Simulation summary

Crystal & Space group & System & Method & Remark & Theoretical smallest direct gap [eV] & experimental value \\
\hline
orthorhombic InS & - & - & DFT (r2SCAN) & - & 2.174 & smallest direct gap 2.58 eV (orthorhombic, single crystal, 10 K, optical absorption) \\
BaSeS3 (100) surface & P21/m, #11 & 16.3 Å thin film & PBE+D3 & - & 1.087 & - \\
Al2B3P5 & Cm & (010) surface, 3.4 Å film & HSE06@PBE & - & 2.437 & - \\
CsAuO (100) surface & Cmcm, #63 & 8.7 Å thin film & DFT-PBE & - & 0.992 & - \\
ordered Sn0.5Ge0.5S & P21/m, #11 & sheet, 1L & HSE06@PBE & - & 2.018 & - \\
NaAuO2 (100) surface & C2/m, #12 & 11.9 Å thin film & PBE0@PBE & - & 3.833 & - \\
zinc-blende SiGe & F-43m & (110) surface, 9.9 Å film, hydrogen-capped & RPBE & - & 1.211 & - \\
SnSSe & P21/m & - & PBE+rVV10L & - & 0.747 & - \\
SnSiO4 & I-4 & (100) surface, 7.9 Å film & DFT (LDA) & - & 2.841 & - \\
alumotantite (AlTaO4) & - & (010) surface, 16.9 Å thin film & PBE0@PBE & - & 5.943 & - \\
tetradymite-type Sb2SeTe2 & R-3m & sheet, 1 layer & PBE+D3(BJ) & - & 0.951 & bulk Sb2SeTe2 (R-3m): band gap 0.34 eV (296 K, optical transmission) \\
InAl2N3 (11-20) surface & P3m1, #156 & 4.9 Å thin film & HSE06@PBE & - & 1.847 & - \\
ordered Cs0.5Rb0.5O (100) surface & Imm2, #44 & 10.5 Å thin film & HSE06@PBE & - & 2.354 & - \\
beta-HgS & F-43m, #216 & - & LAK & doubtful: the gap is so narrow that the bands may be crossed or inverted & 0.024 & HgS (F-43m): optical gap 0.54 eV (film, absorption edge from transmission and reflection) \\
ordered NaCl0.6I0.4 (100) surface & C2/m, #12 & 6.1 Å thin film & HSE06@PBE & - & 4.043 & - \\
monoclinic Cu2GeS3 (010) surface & - & 16.7 Å thin film & hybrid DFT (HSE06) & - & 1.406 & bulk Cu2GeS3 (Cc): band gap 1.65 eV (powder, 295 K, quantum-efficiency edge) \\
Na2Te & - & (110) film, around 8 angstroms thick, outermost sodium swapped out for lithium & HSE06@PBE & - & 2.988 & - \\
PbF2 & P212121 & (001) surface, 4.0 Å film & HSEsol & - & 6.469 & bulk PbF2 (CaF2 type, Fm-3m): band gap 5.0 eV (approximate) \\
Te5Se (100) surface & C2, #5 & 17.5 Å thin film & HSE06@PBE & - & 1.008 & - \\
HfZrTiSe6 & R3, #146 & sheet, 1L & rev-vdW-DF2 & doubtful: the gap is so narrow that the bands may be crossed or inverted & 0.580 & - \\
w-BN (11-20) surface & P63mc, #186 & 5.1 Å thin film & DFT-PBE & - & 3.931 & BN (hexagonal layered, P63/mmc): smallest direct gap 6.36 eV (film, 300 K, photocurrent excitation spectroscopy) \\
hexagonal LaCl3 (0001) surface & P63/m, #176 & 8.6 Å thin film & DFT-PBEsol & - & 4.028 & bulk LaCl3 (P63/m): optical gap 6.53 eV (10 K, luminescence excitation spectrum) \\
ordered Cd0.5Zn0.5Te & P3m1, #156 & - & DFT (LDA) & - & 0.489 & - \\
β-InSe & - & - & PBE+D3(BJ) & - & 0.357 & band gap 1.34 eV (as the energy of the lowest free exciton, at 17 K, by optical absorption, on a single crystal) \\
GaBSb2 (11-20) surface & R3m, #160 & 4.0 Å thin film & DFT-PBEsol & - & 1.078 & - \\
GaPO4 & I-4 & (100) surface, 7.4 Å film & DFT-PBEsol & - & 3.192 & bulk GaPO4 (P3121): band gap 7.1 eV \\
ordered Mg0.5Zn0.5I2 & P2/m, #10 & sheet, 2-layer stack & LDA (VWN) & - & 2.106 & - \\
ordered InTe0.5Se0.5 & R3m, #160 & sheet, 2-layer stack & r²SCAN+D3(BJ) & - & 1.233 & - \\
ZnSe & - & - & DFT-PBEsol & - & 1.233 & band gap 2.71 eV (zincblende, 300 K) \\
ordered PbS0.5Se0.5 (110) surface & P4mm, #99 & 15.3 Å thin film & hybrid DFT (HSE06) & - & 1.153 & bulk PbS0.5Se0.5 (alloy, Fm-3m): band gap 0.33 eV (300 K) \\
ordered InAs0.5Sb0.5 (11-20) surface & P3m1, #156 & 6.7 Å thin film & DFT (r2SCAN) & - & 1.366 & InAs0.5Sb0.5 (alloy, zinc blende, F-43m): band gap 0.11 eV (film, 5 K, magneto-infrared transmission) \\
chalcopyrite CdGeAs2 (110) surface & I-42d, #122 & 16.8 Å thin film & DFT (LDA) & - & 0.591 & bulk CdGeAs2 (I-42d): band gap 0.53 eV \\